B2 PdAl (Pm-3m), at 5 GPa by revPBE => calculated energy band gap 0.0 eV
W2S3Se (P3m1) by HSE06@PBE => calculated energy band gap 1.3 eV
MgCoGeO4 (Imma, no. 74) by hybrid DFT (HSE06) => calculated energy band gap 3.3 eV
GeSb2Te4, nanosheet, -2% in-plane biaxial strain by DFT-LDA => calculated energy band gap 0.4 eV
InGaAlP3 (Cm, no. 8), +1% uniaxial strain parallel to [010] by PBE0@PBE => calculated energy band gap 2.8 eV
Ga3AlN2P2 (P3m1, no. 156) by DFT (PBEsol) => calculated energy band gap 0.0 eV
alpha-LiFeO2-type LiInO2, +3% biaxial strain in (001), no Poisson relaxation by HSE06@PBE => calculated energy band gap 3.2 eV; vs measured: LiInO2 (I41/amd): optical gap = 4.0 eV (from a Tauc plot, at an unstated temperature, by diffuse reflectance, on a powder)
HfSSe (C2/m, no. 12), +2.25% shear deformation between [010] and [001] by GW (G0W0@PBE) => calculated energy band gap 1.1 eV